Task: estimate the DFT (PBEsol) result for La3Te2O (C2/m).
Answer: density of states N(E) averaged over approximately EF ± 0.4 eV 0.495 states/eV per atom and maximum zone-centre phonon frequency ω_max of the modelled cell 231.7 cm-1

Q: What does vdW-DF-cx give for CuHgTlTe3 (Cm) (on the lattice of CuHgInTe3)?
A: The theoretical electronic band gap is 0.00 eV.

Task: estimate the DFT (r2SCAN) result for In2AlGaB2N6 (P1).
Answer: electron effective mass 0.35 m_e

Q: What does hybrid DFT (HSE06) give for V6IrNi (Pm-3)?
A: The mean atomic volume is 12.8 Å³/atom.

Experimentally, unstrained SiC (3C (zinc blende), F-43m) has a highest zone-centre phonon of 797.5 cm⁻¹ (292 K, FTIR reflectance).
Task: estimate the DFT (PBEsol) result for 33R-SiC (+1% equibiaxial strain in (11-20), other strain components zero) (remark: without LO-TO splitting).
Answer: ω_max(Γ) 920 cm-1

Task: estimate the DFT-LDA result for Ti2Ta4C3 (P31m).
Answer: theoretical electronic band gap 0.00 eV

Task: estimate the DFT (PBEsol) result for CuLa3N3 (P4/mmm).
Answer: density of states N(E) averaged over approximately EF ± 0.2 eV 0.217 states/eV per atom, Voigt–Reuss–Hill shear modulus 63.58 GPa, Young's modulus (Voigt–Reuss–Hill average) 162.9 GPa, elastic tensor component C11 202.4 GPa, elastic tensor component C12 88.67 GPa and elastic tensor component C13 63.26 GPa

Q: What does DFT (PBEsol) give for MnRu (R-3m) (remark: not the ground state; doubtful)?
A: The mean atomic volume is 12.0 Å³/atom.

Task: estimate the DFT (PBEsol) result for CuRhZrSc (F-43m) (external pressure of 3 GPa).
Answer: density of states N(E) averaged over approximately EF ± 0.2 eV 0.733 states/eV per atom and average vF 3.990 10⁵ m/s

Task: estimate the BLYP result for Y2ScN2 (Cm) (remark: doubtful: it includes the strain energy of another functional's geometry).
Answer: alloy formation enthalpy from the P-3m1 parent compounds Sc3N2 and Y3N2 49.55 meV atom⁻¹

Task: estimate the AM05 result for InCdRh2 (P4/mmm).
Answer: mean atomic volume 16.2 Å³/atom

Task: estimate the r²SCAN+D3(BJ) result for rhombohedral Bi2Te3.
Answer: min. optical phonon freq. at Γ (imag. as negative) 38.56 cm-1

Q: What does DFT (r2SCAN) give for CuLaBaO4 (I4mm)?
A: The mean atomic volume is 14.0 Å³/atom.

Q: What does HSE12s give for GeNb3C3Sn (Pmm2) (+1.5% biaxial strain in the (001) plane)?
A: The theoretical electronic band gap is 0.00 eV.

Task: estimate the DFT (r2SCAN) result for Cd4HgS4Se (R3m).
Answer: electron effective mass 0.10 m_e

Task: estimate the hybrid DFT (HSE06) result for GeSi4C5 (I-4m2).
Answer: theoretical min. direct gap 2.486 eV

Q: What does PET-MAD-S 1.6 (machine-learned potential) give for RbBC (P63/mmc)?
A: The elastic tensor component C44 is 51.71 GPa, the isotropic Poisson ratio (VRH) is 0.164, the polycrystalline longitudinal sound velocity is 7.426 km s⁻¹, the transverse sound velocity vt of the polycrystalline aggregate is 4.707 km s⁻¹ and the Debye temperature from elastic wave velocities is 659.8 K.

Q: What does DFT (PBEsol) give for GaAlB2Sb4 (Pmm2) (remark: without LO-TO splitting)?
A: The ω_max(Γ) is 513 cm-1.

Task: estimate the DFT (r2SCAN) result for hR24-WB3.
Answer: formation energy -0.30 eV per atom

Q: What does rVV10 give for Ti3Te2 (I4/mmm) (fixed Hf3Te2 cell)?
A: The min. optical phonon freq. at Γ (imag. as negative) is 48.62 cm-1.

Q: What does PBE0 give for GaInZn4O7 (P63/mmc) (under biaxial strain of -3.6% in the (11-20) plane)?
A: The theoretical min. direct gap is 3.532 eV.

Q: What does DFT (PBEsol) give for In3GaAl2P6 (P3m1)?
A: The theoretical min. direct gap is 0.853 eV.

As measured, MgSe (zincblende, F-43m) has a band gap of 4.0 eV.
Task: estimate the DD-RSH-CAM result for rock salt MgSe (Fm-3m).
Answer: theoretical electronic band gap 2.88 eV

Q: What does SevenNet-l3i5 (machine-learned potential) give for Ag2CuZr (I4/mmm)?
A: The formation energy is 0.01 eV per atom.